Simulation summary

HSE run on MnPt2Cu5 in Pbam, neutral Pt-on-Mn antisite, 32-atom cell finished: near-Fermi-level density of states (DOS, window half-width ≈ 0.4 eV) = 0.225 states/eV per atom, spin polarization P close to the Fermi level = -1.19 %, cell spin magnetic moment = 4.656 Bohr magnetons, maximum atom-resolved spin moment = 4.348 Bohr magnetons
HSE run on CuRh2O4 in Fd-3m (remark: doubtful: this method may have relaxed the cell to another structure than the given one) finished: near-Fermi-level density of states (DOS, window half-width ≈ 0.4 eV) = 0.009 states/eV per atom, maximum atom-resolved spin moment = 0.728 Bohr magnetons [measured: CuRh2O4 (tetragonally distorted spinel, I41/amd): ordered moment 0.56 μB (powder, for Cu, 4 K, neutron scattering)]
vdW-DF3-opt1 run on yttrium ruthenium gallium boride YRu2Ga2B in P4/mmm, Au_Ru center, 1 of 8 replaced finished: near-Fermi-level density of states (DOS, window half-width ≈ 0.4 eV) = 0.415 states/eV per atom
MS-PBEl run on intermetallic MoNi5 in F-43m, vanadium dopant on a Mo site, 25% V-doped finished: near-Fermi-level density of states (DOS, window half-width ≈ 0.4 eV) = 0.951 states/eV per atom
HSE run on intermetallic PrNiZn in P-62m (remark: doubtful: it relaxed to a cell whose proportions differ from the given one's by over 8%) finished: near-Fermi-level density of states (DOS, window half-width ≈ 0.4 eV) = 0.547 states/eV per atom, spin polarization P close to the Fermi level = 2.00 %, maximum atom-resolved spin moment = 2.043 Bohr magnetons
optPBE-vdW run on strontium manganese nickel germanide Sr2MnNi3Ge4 in C222, Ag_Ni center (5-fold site), 1 of 9 replaced finished: near-Fermi-level density of states (DOS, window half-width ≈ 0.4 eV) = 0.617 states/eV per atom, spin polarization P close to the Fermi level = 0.53 %, cell spin magnetic moment = 8.249 Bohr magnetons, maximum atom-resolved spin moment = 3.062 Bohr magnetons
GGA-PBEsol run on Ta4NbMo3 in Pmmm finished: near-Fermi-level density of states (DOS, window half-width ≈ 0.4 eV) = 0.919 states/eV per atom
r2SCAN+rVV10 run on tantalum tungsten molybdenum selenide TaW2MoSe8 in P-6m2, neutral V_Se center (site 1 of 4), 36-atom supercell finished: near-Fermi-level density of states (DOS, window half-width ≈ 0.4 eV) = 0.249 states/eV per atom
LDA+U run on barium cobalt tungsten oxide Ba2CoWO6 in Fm-3m finished: near-Fermi-level density of states (DOS, window half-width ≈ 0.4 eV) = 0.312 states/eV per atom, spin polarization P close to the Fermi level = -99.94 %, maximum atom-resolved spin moment = 2.666 Bohr magnetons [measured: ordered moment 2 μB (cubic double perovskite, rock-salt ordered, powder, for Co, 2 K, neutron diffraction)]
HSE run on ordered WGe0.5Si1.5 in P21/m, neutral V_Si center (site 1 of 3), 24-atom supercell finished: near-Fermi-level density of states (DOS, window half-width ≈ 0.4 eV) = 0.287 states/eV per atom
HSE run on intermetallic Ca2AgGa6Sn in P-4m2, neutral Sn_Ca center, 30-atom supercell finished: near-Fermi-level density of states (DOS, window half-width ≈ 0.4 eV) = 0.223 states/eV per atom
GGA-PBEsol run on intermetallic PtPd14Bi in Amm2, neutral Pt_Pd center (site 2 of 7), 32-atom supercell finished: near-Fermi-level density of states (DOS, window half-width ≈ 0.4 eV) = 1.488 states/eV per atom